DFT results

Compound & Symmetry & System & Theory & Remark & Result & experimental value \\
\hline
ordered W₀.₅Mo₀.₅S₂ & - & ultrathin sheet, +0.75% biaxial strain in its plane & Stillinger-Weber (force field) & - & lowest zone-center optical phonon frequency (negative if imaginary) 141.0 cm^-1 & - \\
CrTiO₄ & Pmn2₁ & - & CHGNet 0.3.0 (machine-learned potential) & - & lowest zone-center optical phonon frequency (negative if imaginary) -257.7 cm^-1 & - \\
tetragonal WSi₂ & - & - & PET-OMat-S (machine-learned potential) & - & lowest zone-center optical phonon frequency (negative if imaginary) 255.2 cm^-1 & - \\
AlTi & P6̄m2 & +3% biaxial strain in the (0001) plane & MEAM (force field) & - & lowest zone-center optical phonon frequency (negative if imaginary) 240.2 cm^-1 & - \\
Au2Pb & Fd-3m & -1.6% biaxial strain in the (001) plane & r2SCAN & - & lowest zone-center optical phonon frequency (negative if imaginary) -27.52 cm^-1 & - \\
GaInPAs & P3m1 & at 4 GPa & GFN1-xTB (tight binding) & - & lowest zone-center optical phonon frequency (negative if imaginary) 22.11 cm^-1 & - \\
open-framework Si (Si24) & - & - & r2SCAN & - & lowest zone-center optical phonon frequency (negative if imaginary) 58.95 cm^-1 & - \\
cubic perovskite TiCaO₃ & - & - & PBE & - & lowest zone-center optical phonon frequency (negative if imaginary) -141.3 cm^-1 & - \\
TaV₄FeO₁₂ & Cmmm & - & PET-OMat-S (machine-learned potential) & not the ground state & lowest zone-center optical phonon frequency (negative if imaginary) -43.58 cm^-1 & - \\
AgIn₂Sr & P4/mmm & -1.5% uniaxial strain along [100] & PET-OMat-S (machine-learned potential) & - & lowest zone-center optical phonon frequency (negative if imaginary) 65.21 cm^-1 & - \\
Zn₂AsF & R3m & - & SevenNet-l3i5 (machine-learned potential) & - & lowest zone-center optical phonon frequency (negative if imaginary) -106.9 cm^-1 & - \\
Al₂CuCo₂Ni & P4̄m2 & - & PET-OMat-S (machine-learned potential) & - & lowest zone-center optical phonon frequency (negative if imaginary) -114.1 cm^-1 & - \\
AlB2-type VB₂ & P6/mmm & - & LDA & - & lowest zone-center optical phonon frequency (negative if imaginary) 488.3 cm^-1 & - \\
Y₂CsCAs & P4mm & - & PBEsol & - & lowest zone-center optical phonon frequency (negative if imaginary) 43.11 cm^-1 & - \\
KScTi2O6 & P4/mmm & - & MACE-MPA-0 (machine-learned potential) & - & lowest zone-center optical phonon frequency (negative if imaginary) -269.4 cm^-1 & - \\
Al₂In₂PSb₃ & R3m & - & PBE & - & lowest zone-center optical phonon frequency (negative if imaginary) 29.07 cm^-1 & - \\
ordered Cd₀.₇₅Zn₀.₂₅S & P4̄3m & - & LDA & - & lowest zone-center optical phonon frequency (negative if imaginary) 55.95 cm^-1 & - \\
Ag2S & Fm-3m & - & LDA & doubtful & lowest zone-center optical phonon frequency (negative if imaginary) -46.89 cm^-1 & - \\
Al₂GaAsSb₂ & P3m1 & - & PBE & - & lowest zone-center optical phonon frequency (negative if imaginary) 44.21 cm^-1 & - \\
ZnHgSeTe & R3m & - & PBEsol+D3(BJ) & - & lowest zone-center optical phonon frequency (negative if imaginary) 26.23 cm^-1 & - \\
α-GeTe & R3m & -0.8% biaxial strain in the (0001) plane & PBEsol & - & lowest zone-center optical phonon frequency (negative if imaginary) 87.30 cm^-1 & - \\
GaAlN2 & P3m1 & +1% uniaxial strain along [11-20] & PBEsol & - & lowest zone-center optical phonon frequency (negative if imaginary) 181.0 cm^-1; relative permittivity ε_r (electronic contribution, averaged over directions) 5.143; direction-averaged n(0) 2.268 & Al0.5Ga0.5N (alloy, P63mc): electronic permittivity = 4.4 (film, in the basal plane, infrared ellipsometry) \\
MgSiNSb & P3m1 & +2% uniaxial strain along [0001] & SevenNet-0+D3(BJ) (machine-learned potential) & doubtful: it relaxed to a cell whose proportions differ from the given one's by over 8% & lowest zone-center optical phonon frequency (negative if imaginary) 93.83 cm^-1 & - \\
Li₂Mg & Fd3̄m & -1% biaxial strain in the (001) plane & LDA & - & lowest zone-center optical phonon frequency (negative if imaginary) 94.84 cm^-1 & - \\
ordered CdS₀.₅Se₀.₅ & P3m1 & - & PBEsol & - & lowest zone-center optical phonon frequency (negative if imaginary) 36.59 cm^-1 & - \\
CdCl₂ & R3̄m & +0.75% biaxial strain in the (0001) plane & LDA & - & lowest zone-center optical phonon frequency (negative if imaginary) 137.1 cm^-1 & - \\
1T-SnSSe & - & - & PBE+D3(BJ) & - & lowest zone-center optical phonon frequency (negative if imaginary) 142.6 cm^-1 & - \\
Al₂In₄As₅Sb & P1 & - & PBEsol & doubtful: it relaxed to a cell whose proportions differ from the given one's by over 8% & lowest zone-center optical phonon frequency (negative if imaginary) 26.07 cm^-1 & - \\
FeCd₂AgO₄ & P2/m & - & MACE-MPA-0 (machine-learned potential) & - & lowest zone-center optical phonon frequency (negative if imaginary) 25.23 cm^-1 & - \\
HfSiO₄ & Cmmm & -1% biaxial strain in the (001) plane & PBE & - & lowest zone-center optical phonon frequency (negative if imaginary) 140.3 cm^-1 & - \\
ordered Si₀.₅Ge₀.₂₅Sn₀.₂₅ & R3m & +2.4% uniaxial strain along [1-100] & PET-MAD-S 1.6 (machine-learned potential) & - & lowest zone-center optical phonon frequency (negative if imaginary) 64.02 cm^-1 & - \\
HfZrSSe3 & P3m1 & - & PBE+D3(BJ) & - & lowest zone-center optical phonon frequency (negative if imaginary) 27.21 cm^-1 & - \\